Benchmark for KCu7CdO2(SeO3)2Cl9 (P63/mmc)

Volume
- calculated, r²SCAN+U: 18.64 Å³/atom
- experiment: 18.51 Å³/atom (diffraction)